1. Hg3S2F2 [I213], O substituting for F, 6.25% O: B1WC (remark: doubtful: the k-mesh, or the interpolation on it, may be too coarse) calculated widest gap in the density of states around E<sub>F</sub> 1.323 eV, calculated energy of the lowest unoccupied state relative to the highest occupied state 1.323 eV
2. As<sub>5</sub>Ga<sub>5</sub>In<sub>2</sub>P<sub>2</sub> [Cm]: DFT-PBEsol calculated widest gap in the density of states around E<sub>F</sub> 0.383 eV, calculated energy of the lowest unoccupied state relative to the highest occupied state 0.383 eV
3. InS<sub>3</sub>Sb [Cm]: r2SCAN+D3(BJ) atomic volume 23 A^3/atom
4. Hf<sub>2</sub>MgZr [P4mm], Zn<sub>Mg</sub> center, 1 in 9: TM DOS within ~0.4 eV of E<sub>F</sub> 0.936 states/eV per atom
5. AuO<sub>2</sub>Rh [P6<sub>3</sub>/mmc], (10-10) surface plane, 8.0 Å film: HISS+SOC (remark: doubtful) calculated bandgap energy 1.4 eV
6. Ge<sub>3</sub>La<sub>2</sub>Rh<sub>4</sub>Sc [C222], Sb<sub>Ge</sub> center (8-fold site), 1 in 9: DFT-PBEsol DOS within ~0.4 eV of E<sub>F</sub> 0.588 states/eV per atom
7. ZrTiTe4 [P2/m], Fe substituting for Ti, 1 in 4: r2SCAN+rVV10 DOS within ~0.4 eV of E<sub>F</sub> 0.391 states/eV per atom, DOS spin polarization near E<sub>F</sub> 4.27 %, net spin magnetization integrated over the cell 4.609 μB, largest atomic spin magnetic moment 3.567 μB
8. Sn3SiO8 [Immm]: hybrid DFT (HSE06) calculated bandgap energy 3.3 eV
9. La<sub>4</sub>NiPd [P4/mcc], La<sub>i</sub><sup>×</sup> center, 24-atom cell: hybrid DFT (HSE06) DOS within ~0.4 eV of E<sub>F</sub> 0.856 states/eV per atom
10. D0c AlPt<sub>3</sub>, Ni<sub>Pt</sub> center (site 1 of 2), 1 in 24: DFT (r2SCAN) energy of substitution 0.5 eV
11. InN, V<sub>In</sub><sup>×</sup> center, 36-atom cell, In-rich: PET-OMat-S (machine-learned potential) formation enthalpy 6.0 eV
12. GePtZr [Pnma]: DFT (r2SCAN) density ρ 11.60 g/cm3, ⟨d<sub>NN</sub>⟩ 2.617 Å, a-axis length 6.695 Å, lattice constant b 3.988 Å, c-axis lattice parameter 7.698 Å, Ge–neighbour distance averaged over the 9 closest atoms 2.713 Å; vs experimental value: a = 6.658, b = 3.975, c = 7.665 Å (powder XRD, on the paper's own axes)
13. MoSi<sub>2</sub>Zr<sub>2</sub> [P4/mbm], In<sub>Si</sub> center, 1 in 12: DFT (r2SCAN) energy of substitution 2.4 eV
14. As<sub>2</sub>ScY<sub>2</sub> [P4/mbm], As<sub>i</sub><sup>×</sup> center, 30-atom cell, from the pure elements: DFT (r2SCAN) formation enthalpy -1.5 eV
15. Ni<sub>2</sub>Pt [Cmcm], (001) surface plane, 9.2 Å film: r2SCAN+rVV10 work function φ 5.2 eV
16. CdSe<sub>2</sub>Te<sub>3</sub>Zn<sub>4</sub> [R3m], (11-20) surface plane, 8.4 Å film: DFT (LDA) ionization energy 5.5 eV
17. La6In2Al [P-62m], (10-10) surface, 21.9 Å film: hybrid DFT (HSE06) (remark: doubtful: it includes the strain energy of another functional's geometry) surface energy 0.9 J/m^2
18. HgZnSe2 [P3m1], Ga substituting for Zn (site 4 of 4), 1 in 12: DFT (r2SCAN) a-axis length 4.182 Å, c-axis lattice parameter 27.73 Å, average bond length at the dopant site (4 nearest neighbors) 2.512 Å, volume change per atom 1.009 %
19. CoNi3In12 [Amm2]: DFT (r2SCAN) formation energy -0.1 eV per atom
20. MoNb<sub>8</sub>V<sub>2</sub>, (100)-oriented film, about 8 Å thick (on the ordered crystal's own axes): hybrid DFT (HSE06) calculated bandgap energy 0.0 eV
21. AlIn<sub>4</sub>N<sub>6</sub>Sc [P3m1]: hybrid DFT (HSE06) calculated widest gap in the density of states around E<sub>F</sub> 1.565 eV, calculated energy of the lowest unoccupied state relative to the highest occupied state 1.565 eV
22. InSSc<sub>3</sub> [Pm-3m], In<sub>S</sub><sup>×</sup> center, 40-atom cell: hybrid DFT (HSE06) DOS within ~0.4 eV of E<sub>F</sub> 0.405 states/eV per atom
23. Ca<sub>2</sub>F<sub>8</sub>Rh [C2/m], (001) surface plane, 8.5 Å film: vdW-DF2 largest atomic spin magnetic moment 0.634 μB
24. Al<sub>4</sub>CuRu<sub>3</sub> [Pmmm], Zn<sub>Al</sub> center (next to 6 Al and 8 Ru), 1 in 16: DFT-PBEsol energy of substitution 1.6 eV